Compound	Symmetry	Case	Theory	Result	measured
Cu₃K₃Sb₂	#166	-	r2SCAN meta-GGA	enthalpy of formation -0.30 eV per atom	-
NaSr4TlN2	R-3m	-	r²SCAN+rVV10	magnetization M 0.00 μ_B/atom	-
Bi₂CsHTi₂	#123	-	r²SCAN+rVV10	average volume per atom 25.6 Å^3/atom	-
N₂S₃Y₄	#164	-	HSE06 hybrid DFT	calculated energy gap 2.37 eV	-
SrSc2S4	Cmcm	temperature: 300	Boltzmann equation in PET-MAD, on a structure that the potential relaxed and DFT didn't	isotropic average of the lattice thermal conductivity κ_l at room temperature from MLP-based BTE calculations 2.85 W/(m K); lattice thermal conductivity along the most conductive direction at room temperature from the Boltzmann transport equation with a machine-learned potential 4.03 W/(m K); κ_L along the lowest-κ direction at room temperature (MLIP, BTE) 2.13 W/(m K); ratio of largest to smallest principal lattice thermal conductivity at room temperature from the phonon Boltzmann equation with a machine-learnt potential 1.89; average lattice thermal conductivity without isotope scattering at room temperature from the Boltzmann transport equation with a machine-learned interatomic potential 2.87 W/(m K); phonon ⟨Γ/ω⟩ at room temperature (MLIP, BTE) 2.1 %	-
beta″-Al₃Mg	-	-	r2SCAN meta-GGA	crystallographic density D_x 2.53 g/cm³; ΔE vs. competing phases 18 meV per atom; cohesive energy E_c 3.11 eV per atom; total DOS at the Fermi energy 0.33 per eV per atom	-
AgHg₂ITe₂	#44	-	HSE06+D3	average volume per atom 33.6 Å^3/atom	-
Rb2CrSe2	Ibam	-	r²SCAN+rVV10	calculated energy gap 0.66 eV	-
Cl₃ScY	#12	gap: HSE06, wavelength: 1550, thickness: 500	r²SCAN+rVV10 with independent particles and HSE06's gap, at long wavelengths	long-wavelength refractive index (IPA) 2.75; IPA birefringence Δn(0) in the static limit 0.211	-
cesium auride (CsAu)	#194	-	r2SCAN meta-GGA	enthalpy of formation -0.36 eV per atom	-
Cl₆Cs₂HgPd	#139	-	r²SCAN+rVV10	average volume per atom 28.9 Å^3/atom	volume 30.03 Å³/atom (diffraction)
chlorine dioxide (ClO₂)	#2	-	DD-r²SCANH	calculated energy gap 1.16 eV	-
PoTh	#194	-	r²SCAN+rVV10	crystallographic density D_x 10.99 g/cm³; ΔE vs. competing phases 149 meV per atom; cohesive energy E_c 5.18 eV per atom; total DOS at the Fermi energy 0.75 per eV per atom	-
ordered Ba₂SbI₀.₅Cl₀.₅	#166	-	HSE06 hybrid DFT	calculated smallest direct gap 1.58 eV	-
TlGe2IBr4	I4/mcm	-	r2SCAN meta-GGA	magnetization M 0.00 μ_B/atom	-
TiSnS2	R-3m	-	r²SCAN+rVV10, from the optical spectrum	conduction-electron plasma energy 5.25 eV	-